DFT results

rock-salt BaS (Fm-3m), -0.8% biaxial strain in the (110) plane / revTPSS / atomic volume: 32.7 Å³/atom; vs experiment: unstrained BaS (Fm-3m): volume = 32.58 Å³/atom (diffraction)